formula  space group  case  functional  net magnetic moment μ [μB/atom]  experimental value
CoAg7  Fmmm  -  r2SCAN+rVV10  0.00  -
V2SSe2Te  P3m1  -  TM  0.37  -
VAl2F4  I4/mmm  -  LDA+SOC  0.32  -
FePd3  P4/mmm  -  LDA  0.00  FePd3 (Pm-3m): saturation moment per atom 1.09 μB (experimental moment per formula unit)
Ba2SrMn2O8  R-3m  +0.75% (0001) biaxial strain  HSE  0.31  -
Co2IrSi3  P4/mmm  lattice parameters set to Ru2IrSi3 values  LDA (VWN)  0.13  -
InGaAlVAs4  Pm  under uniaxial strain of +0.8% in the [100] direction  GGA-PBEsol  0.25  -
Ti3Rh2Ag  P4/mmm  -  TM  0.23  -